According to r2SCAN+rVV10, In2Se3 (Fddd) has a calculated band gap E_g of 0.68 eV. Measurements on In2Se3 (alpha (3R), rhombohedral layered, R3m) find a band gap of 1.25 eV (300 K, scanning tunnelling spectroscopy).